## cubic Si₃N₄ in Fd-3m, with the lattice vectors of Ge₃N₄
PBE results
theoretical energy gap: 2.73 eV
measured: unstrained Si3N4 (amorphous): band gap = 5.0 eV (stoichiometric)

## tetragonal Cs₂NaAuCl₆ in I4/mmm, ε_biax = +2.4% in the (110) plane
PBEsol results
theoretical energy gap: 0.97 eV

## hexagonal Laves phase ScRu₂
PBE results
theoretical energy gap: 0.00 eV
measured: band gap = 0 eV (C14, a metal, no gap)

## orthorhombic HgZn₃S₂Se₂ in Amm2, +2% (010) biaxial strain, out-of-plane dimension fixed
PBE0@PBE results
theoretical energy gap: 2.36 eV

## perovskite-type RbNbO3 in Amm2, -1.2% uniaxial strain along [001]
GW (G0W0@PBE) results
theoretical energy gap: 3.39 eV

## trigonal Lu₂O₂S in P-3m1
HSE06@PBE results
theoretical energy gap: 4.17 eV
measured: optical gap = 4.48 eV (at an unstated temperature, by diffuse reflectance, on a powder)

## wurtzite BeTe, ε_biax = +0.75% in the (0001) plane
GW (G0W0@PBEsol) results
theoretical energy gap: 3.02 eV
measured: unstrained BeTe (F-43m): band gap = 2.8 eV (indirect)

## hexagonal WMoS₄ in P-6m2, uniaxial strain ∥ [11-20]: +2.4%
GW (G0W0@PBE) results
theoretical energy gap: 1.12 eV
measured: unstrained WMoS4 (alloy, P63/mmc): band gap = 1.4 eV (photoluminescence at ambient conditions)

## hexagonal CaHgOS in P6₃mc, ε_biax = +0.8% in the (0001) plane
r2SCAN results
theoretical energy gap: 1.18 eV

## monoclinic Cs₂HfS₃ in P2₁/m, uniaxial strain ∥ [001]: -1.5%
HSE06@PBE results
theoretical energy gap: 2.54 eV

## Sn₂GeMgO₄, 2D sheet, uniaxial Δa/a0 = -0.8%, with a the shortest lattice vector
HSE06@PBE results
theoretical energy gap: 3.35 eV

## ScGa2Al2N5 in R3m
PBEsol results
theoretical energy gap: 2.57 eV

## rhombohedral ZnGeN₂ in R3m, at 12 gigapascals
HSE06 results
theoretical energy gap: 0.72 eV
measured: ZnGeN2 (Pna21): band gap = 3.4 eV (vapor-liquid-solid grown, photoluminescence)

## Al3As2Sb in P3m1, +1.5% uniaxial strain along [1-100]
PBE0@PBE results
theoretical energy gap: 1.57 eV

## Hg4SSe3 in P3m1, on the lattice of Cd4SSe3
r2SCAN results
theoretical energy gap: 0.00 eV

## Co3Ge2 in P-6m2, +0.75% uniaxial strain along [0001]
PBEsol results
theoretical energy gap: 0.00 eV